Simulation summary

Formula  Symmetry  Case  Theory  Remark  Result  experimental value
Ge₉C  R3m, rhombohedral  -  DFT (PBEsol)  -  density of states N(E) averaged over approximately EF ± 0.2 eV 0.080 states/eV per atom  -
Al₃LuLa₂O₉  Cmmm, orthorhombic  at 5 GPa  DFT (PBE)  -  a-axis length 5.291 Å; unit-cell parameter b 15.84 Å; unit cell dimension c 3.735 Å; crystal density 7.189 g/cm³; avg. NN distance rNN 2.011 Å; distance from lanthanum to the closest atom in its first coordination shell 2.609 Å  -
ZrTiSi4  P2/c  -  r2SCAN meta-GGA  -  density of states N(E) averaged over approximately EF ± 0.4 eV 0.339 states/eV per atom  -
Ba₂H₃NO₆  P6̄2m, hexagonal  -  GW (G0W0 from PBE)  -  calculated minimum direct band gap 6.062 eV  -
ST12 Ge  -  -  DFT (PBE)  -  Voigt–Reuss–Hill shear modulus 41.89 GPa; Hill Young's modulus EH 98.93 GPa; elastic tensor component C11 136.6 GPa; elastic tensor component C12 19.37 GPa; elastic tensor component C13 24.24 GPa  Ge (Fd-3m): shear modulus 54.5 GPa (isotropic aggregate from single-crystal elastic constants), Young's modulus 141 GPa (orientation average)
NbAlO₄  P4̄m2, tetragonal  at 10 GPa  vdW-DF  -  calculated minimum direct band gap 2.185 eV  -
AlCo₄Si₄  P4/mmm, tetragonal  -  DFT (PBE)  -  a-axis length 8.897 Å; unit cell dimension c 2.670 Å  -
ordered InAs₀.₅P₀.₅  P3m1, trigonal  +1% biaxial strain in the (0001) plane  r2SCAN meta-GGA  -  energy relative to the unstrained structure 2.208 meV per atom; avg. in-plane stress (+ = tension) 1.316 GPa  -
wurtzite-derived ZnSiN₂  -  -2% biaxial strain in the (010) plane  PET-MAD-S 1.6 (machine-learned potential)  -  atomic volume 10 Å^3/atom  -
In₂CaSe₄  I4̄, tetragonal  -  PET-MAD-S 1.6+D3(BJ) (machine-learned potential)  -  atomic volume 29 Å^3/atom  -
Te2MoO9  P4/mmm  on the lattice of W2MoO9  DFT (PBE)  -  density of states N(E) averaged over approximately EF ± 0.4 eV 0.192 states/eV per atom  -
ordered Sn₀.₅Ge₀.₅S  Pmc2₁, orthorhombic  -  rev-vdW-DF2  -  formation energy from the elements -0.5 eV/atom  -
ordered ZnS₀.₅Se₀.₅  P3m1, trigonal  -  Stillinger-Weber (force field)  -  atomic volume 21 Å^3/atom  -
PbCsI₃  Pm3̄m, cubic  at 2 GPa  GW (G0W0 from PBE)  -  calculated energy gap 1.7 eV  -
ordered Ta₀.₅Nb₀.₅WO₄  Cmm2, orthorhombic  -1% biaxial strain in the (010) plane  DFT (PBEsol)  -  calculated energy gap 0.0 eV  -
Y₄N₃F₃  C2, monoclinic  -  r2SCAN meta-GGA  -  hole effective mass (harmonic mean over directions) 2.315 m_0  -
ordered CdS₀.₅Te₀.₅  P3m1, trigonal  +1.5% biaxial strain in the (0001) plane  DFT (PBEsol)  -  a-axis length 4.402 Å; unit cell dimension c 7.034 Å; crystal density 5.407 g/cm³; avg. NN distance rNN 2.604 Å; distance from cadmium to the closest atom in its first coordination shell 2.520 Å; longest Cd–neighbour distance in the first coordination sphere 2.809 Å  -
SnWS₄  Imma, orthorhombic  -0.5% uniaxial strain along [010]  r2SCAN meta-GGA  -  a-axis length 6.775 Å; unit-cell parameter b 7.570 Å; unit cell dimension c 10.68 Å; crystal density 5.223 g/cm³; avg. NN distance rNN 2.436 Å; distance from tin to the closest atom in its first coordination shell 2.622 Å  -
ZnGaInO₄  R3m, rhombohedral  -  DFT (PBE)  -  hole effective mass (harmonic mean over directions) 1.103 m_0  -
zinc-blende InP  F4̄3m, cubic  -0.5% biaxial strain in the (001) plane  PET-OMAD-S+D3(BJ) (machine-learned potential)  -  energy relative to the unstrained structure 0.367 meV per atom; avg. in-plane stress (+ = tension) -0.455 GPa  -
Ga₅CuSe₈  F4̄3m, cubic  -  SevenNet-l3i5 (machine-learned potential)  -  elastic tensor component C11 50.39 GPa; elastic tensor component C12 65.47 GPa; elastic tensor component C44 34.07 GPa  -
NiPS₃  C2/m, monoclinic  -  rev-vdW-DF2  -  maximum local spin moment 1.037 μ_B  ordered moment 1.05 μB (monoclinic layered honeycomb, for Ni, quoted from earlier experiment)
cubic perovskite FeBaO₃  -  -  RPBE  -  calculated energy gap 0.0 eV  -
Bi₂NiAu  P3̄m1, trigonal  -  MACE-MPA-0 (machine-learned potential)  -  bulk modulus 76 GPa  -
Cu₃Ba₂ScO₇  Pmmm, orthorhombic  -  DFT (PBE)  -  atomic volume 13 Å^3/atom  -
RhRu₃N  Pm3̄m, cubic  -  DFT (PBE)  -  formation energy from the elements 0.3 eV/atom  -
β-MoGe₂  I4/mmm, tetragonal  -  RPBE  -  atomic volume 16 Å^3/atom  MoGe2 (Pnma): volume 15.65 Å³/atom (diffraction)
HgCdSbCl  P3m1, trigonal  -  MACE-MPA-0 (machine-learned potential)  -  atomic volume 35 Å^3/atom  -
NiPdGe₂  Pmn2₁, orthorhombic  -0.75% biaxial strain in the (001) plane  PET-OMat-S (machine-learned potential)  -  atomic volume 15 Å^3/atom  -
hexagonal ZnS  -  -  DFT (PBEsol)  without LO-TO splitting  top zone-centre optical mode 336 cm-1  ZnS (F-43m): highest zone-centre phonon 277.5 cm⁻¹ (16 K, Raman scattering)
ordered Hf₀.₂₅Ti₀.₇₅O₂  Cmmm, orthorhombic  +1.5% uniaxial strain along [010], other dimensions held  DFT (PBE)  -  calculated minimum direct band gap 2.012 eV  -
Sn₂GeSe₆  -  free-standing 2D crystal, +6% biaxial strain in its plane  DFT (PBEsol)  -  min. optical phonon freq. at Γ (imag. as negative) 57.95 cm-1  -